Calculated properties

Ru2Ir9Co (P4/mmm), +0.5% biaxial strain in the (100) plane
functional: SevenNet-l3i5 (machine-learned potential)
mean atomic volume: 14.2 Å³/atom

CaAu2SiSe4 (I222, orthorhombic)
functional: MACE-MPA-0 (machine-learned potential)
mean atomic volume: 28.4 Å³/atom

Ti8Ir (I4/mmm, tetragonal), at 12 GPa
functional: PET-OMAD-S (machine-learned potential)
mean atomic volume: 14.5 Å³/atom

La2Zr2O7 (Fd-3m, cubic)
functional: PET-OMAD-S (machine-learned potential)
mean atomic volume: 14.5 Å³/atom
experiment: volume = 14.35 Å³/atom (diffraction)

SiP2O6F2 (P-3, trigonal), +1.5% biaxial strain in the (0001) plane
functional: MACE-MPA-0+D3(BJ) (machine-learned potential)
mean atomic volume: 12.7 Å³/atom

ordered Ge0.8Sn0.2S0.6Se0.4 (I4/mmm, tetragonal), at 1 GPa
functional: PET-OMat-S (machine-learned potential)
mean atomic volume: 22.0 Å³/atom

Sn3Pb3STe5 (Cm, monoclinic), -1.6% biaxial strain in the (001) plane
functional: r2SCAN meta-GGA
mean atomic volume: 32.2 Å³/atom

Cu2In (C2/m, monoclinic)
functional: MACE-MPA-0 (machine-learned potential)
remark: doubtful: it relaxed to a cell whose proportions differ from the given one's by over 8%
mean atomic volume: 15.7 Å³/atom

TiNbNi2Cu (Ama2)
functional: r2SCAN meta-GGA
mean atomic volume: 13.7 Å³/atom

Cu6MoO8 (Pm-3, cubic), -2.4% uniaxial strain along [110]
functional: DFT (PBEsol)
mean atomic volume: 10.7 Å³/atom

C6H10N2O4 (Ibam), at 2 GPa
functional: HSE06+D3
mean atomic volume: 7.5 Å³/atom
experiment: C6H10N2O4 (Ibam) at ambient pressure: volume = 8.17 Å³/atom (293 K, diffraction)

ZrAu3S4 (P-43m, cubic)
functional: DFT-LDA
mean atomic volume: 24.6 Å³/atom

C6H4Br2S (P2_1/c, monoclinic)
functional: PET-MAD-S 1.6+D3(BJ) (machine-learned potential)
mean atomic volume: 14.2 Å³/atom
experiment: volume = 14.62 Å³/atom (173 K, diffraction)

TiSn3S7Se (R3m, rhombohedral), +2% uniaxial strain along [0001]
functional: r2SCAN meta-GGA
mean atomic volume: 23.6 Å³/atom

SnSe2 (R-3m), +3% uniaxial strain along [11-20]
functional: HSE06+D3
mean atomic volume: 27.6 Å³/atom
experiment: unstrained SnSe2 (P-3m1): volume = 25.64 Å³/atom (diffraction)

CoNiCuAl2 (P3m1), at 6 GPa
functional: EAM (force field)
mean atomic volume: 14.1 Å³/atom

Ni2AgS4 (P2/m, monoclinic), -1.6% biaxial strain in the (001) plane
functional: r2SCAN meta-GGA
mean atomic volume: 16.8 Å³/atom

TbMnSb2 (P4/nmm), +1.2% biaxial strain in the (001) plane
functional: PET-OMat-S (machine-learned potential)
mean atomic volume: 24.3 Å³/atom

MgTe (P42/mnm), -1% uniaxial strain along [100]
functional: HSE06 hybrid DFT
mean atomic volume: 35.1 Å³/atom
experiment: unstrained MgTe (P63mc): volume = 32.42 Å³/atom (diffraction)

La2W2C3 (C2/m, monoclinic)
functional: DFT (PBEsol)
mean atomic volume: 16.9 Å³/atom

BaLi2GeS4 (I-42m, tetragonal)
functional: PET-OMat-S (machine-learned potential)
mean atomic volume: 23.0 Å³/atom

ScAsS (P4/nmm, tetragonal)
functional: optPBE-vdW
mean atomic volume: 18.6 Å³/atom

Ni3Au3Sn2 (Pm), +1.6% biaxial strain in the (001) plane
functional: r2SCAN meta-GGA
mean atomic volume: 15.8 Å³/atom

ordered Li4Sn0.5Si0.5O4 (Amm2, orthorhombic)
functional: HSE06 hybrid DFT
mean atomic volume: 9.7 Å³/atom

AsF3 (Ama2, orthorhombic)
functional: DFT-LDA
mean atomic volume: 13.6 Å³/atom

Ba2Ni2Sn (C2/c, monoclinic)
functional: SevenNet-0 (machine-learned potential)
mean atomic volume: 26.7 Å³/atom

ordered Tl2Se2.5Te0.5 (I4/m, tetragonal), at 2 GPa
functional: r2SCAN meta-GGA
mean atomic volume: 26.8 Å³/atom

MgAg2GeSe4 (Ama2, orthorhombic)
functional: DFT (PBEsol)
remark: doubtful: it relaxed to a cell whose proportions differ from the given one's by over 8%
mean atomic volume: 25.4 Å³/atom

KZn2I5 (C2, monoclinic)
functional: SevenNet-l3i5 (machine-learned potential)
mean atomic volume: 44.6 Å³/atom

SiO2 (Cc, monoclinic)
functional: MACE-MPA-0 (machine-learned potential)
mean atomic volume: 15.8 Å³/atom
experiment: volume = 14.74 Å³/atom (diffraction)

Ta5Bi (Cmmm, orthorhombic)
functional: r2SCAN meta-GGA
mean atomic volume: 18.9 Å³/atom

CaRhCoSnSi (Imm2, orthorhombic)
functional: vdW-DF2
mean atomic volume: 20.0 Å³/atom